The (20-21) surface of YRh6As4 (P-6m2) was studied in RPBE (remark: on the RhAs side of (20−21), nearest to Rh), where its RPBE energy barrier for dissociative chemisorption of H2(g) equals 0.09 eV.
Within DFT (r2SCAN), Ta4W14Si36C (Pm) (non-spin-polarized) is found to have a volume of 14 Å³ per atom.
In the lab, InSe (P63/mmc) shows a band gap of 1.28 eV. beta-indium monoselenide was studied in hybrid DFT (HSE06), where its calculated bandgap equals 1.2 eV.
Within DFT (r2SCAN), Nb2Si (Pnma) is found to have an average surface energy γ_avg of the Wulff particle of 2.42 J/m², a proportion of the equilibrium particle surface occupied by the dominant facet type of 29 %, a flatness of the equilibrium crystal shape of 1.036, an elongation of the Wulff shape of 1.01, a Wulff crystal sphericity of 0.95 and a formation energy at a particle size of 5 nm of -0.330 eV atom⁻¹.
γ′-Pt3Al was studied in DFT (r2SCAN), where its volume equals 15 Å³ per atom.
Within DFT (r2SCAN), MgPd4Ag (Cmmm) is found to have an E_f of -0.3 eV atom⁻¹.
Within DFT (r2SCAN), Ca4LaBi3O (P-31m) is found to have a volume of 28 Å³ per atom.
The (101) facet of Ho3AlC3 (Pmma) was studied in r2SCAN+D4 (remark: perhaps lowered by a distortion), where its surface energy σ equals 1.4 J/m².
CrZr8Si7O32 (I-4) was studied in PBE0, where its E_f equals -3.2 eV atom⁻¹.
Within r2SCAN+rVV10, II-Ni4Nb2O9 is found to have a density of 6.02 g/cm3, an energy above the convex hull of competing phases of 14 meV per atom and a cohesion energy of 5.95 eV atom⁻¹.
Sn11ReO24 (Pmmm) was studied in DFT (r2SCAN), where its E_f equals -1.8 eV atom⁻¹.
Within DFT (r2SCAN), the (10-14) surface of rhombohedral LaGaO3 (R-3c) (remark: on (10−14), with the saddle 0.68 eV below the gas) is found to have a r2SCAN E_act for surface dissociation of H2O (gas-phase initial state) of 0.00 eV.
Within DFT (r2SCAN), the (11-21) facet of Ca3Cu8Sn4 (P63mc) is found to have a surface energy σ of 1.1 J/m².
Within DFT (r2SCAN), Tb5CoBi2 (Pnma) is found to have a G-modulus of 31 GPa and an elastic modulus (E) of 78 GPa.
Cs3InO3 (P21/c) was studied in DFT (r2SCAN), where its density equals 5.27 g/cm3, its energy above the convex hull of competing phases equals -21 meV per atom and its cohesion energy equals 3.37 eV atom⁻¹.
Experiment gives PtS (P42/mmc) a volume of 18.36 Å³/atom (diffraction). Within hybrid DFT (HSE06), platinum monosulfide (P42/m) is found to have a volume of 17 Å³ per atom.
Within DFT (r2SCAN), Sc3Co2Ge3 (Cmcm) is found to have a largest local moment of 1.07 μB, a magnetic polarization J of 0.00 T, an absolute DOS spin polarization at EF of 0.00 % and a min(E_non-FM) − EFM of -7 meV per magnetic atom.
Within r2SCAN+rVV10, the (110) facet of RbYS4 (P4/nbm) (remark: may be polar) is found to have a surface energy σ of 0.9 J/m².
Y4InTe3 (Cmmm) was studied in r2SCAN+rVV10, where its E_f equals -1.3 eV atom⁻¹.
Within r2SCAN+rVV10, the (100) facet of cadmium(II) chloride (I-42d) is found to have a surface energy σ of 0.2 J/m².
MgRuO4 (Cmcm) was studied in DFT (r2SCAN), where its bulk modulus equals 59 GPa.
Within DFT (r2SCAN), BiInTa2O8 (P-1) is found to have a magnetization M of 0.0 μB per atom.
Ra5Nb4O15 (P-3m1) was studied in r2SCAN+rVV10, where its G-modulus equals 61 GPa and its elastic modulus (E) equals 158 GPa.
Measurements on SnO (tetragonal, P4/nmm) find a formation enthalpy of -280.71 kJ/mol, or -1.4547 eV/atom (298 K). SnO (Cmce) was studied in HSE06+D3, where its E_f equals -1.1 eV atom⁻¹.
Within r2SCAN+U, Ba7La16Cu4CoPt4O40 (P1) (remark: the magnetic order is undecided) is found to have a largest local moment of 2.44 μB, a magnetic polarization J of 0.01 T and a min(E_non-FM) − EFM of -1 meV per magnetic atom.
Within r2SCAN+rVV10, the (11-20) surface of LaNbGe3 (P63/mmc) is found to have a workfunction of 4.4 eV.
Within DFT (r2SCAN), FeCo6 (R-3m) is found to have an E_f of -0.1 eV atom⁻¹.
Within DFT (r2SCAN), the (010) surface of orthorhombic MgGeN2 (Pna21) is found to have an electron affinity (semilocal DFT) of 2.55 eV and an ionisation potential from a semi-local functional of 5.93 eV.
Zr5CuBi3 (P63/mcm) was studied in r2SCAN+rVV10, where its surface energy γ of the lowest-energy face in its most stable termination equals 1.12 J/m² and its Φ (lowest-energy face, lowest-energy termination) equals 4.38 eV.
CaMg4Zn2 (P42/mnm) was studied in r2SCAN+rVV10, where its average surface energy γ_avg of the Wulff particle equals 0.88 J/m², its flatness of the equilibrium crystal shape equals 1, its elongation of the Wulff shape equals 1.05, its Wulff crystal sphericity equals 0.97 and its formation energy at a particle size of 5 nm equals 0.039 eV atom⁻¹.
La4Zn2O (I4/mmm) was studied in DFT (r2SCAN), where its bulk modulus equals 58 GPa.
Within r2SCAN+U, LiPbCoO4 (Imma) is found to have a calculated minimum vertical gap between the valence and conduction bands of 1.86 eV.